Simulation summary

cubic ZnSc2S4 [No. 227], with r2SCAN cell and atomic positions
functional: HSE06
calculated minimum direct band gap: 1.57 eV
expt.: optical gap 2.1 eV (at 300 K, by optical measurement)

cubic perovskite CsCaCl3, geometry optimized at the r²SCAN+rVV10 level
functional: HLE17
calculated minimum direct band gap: 6.57 eV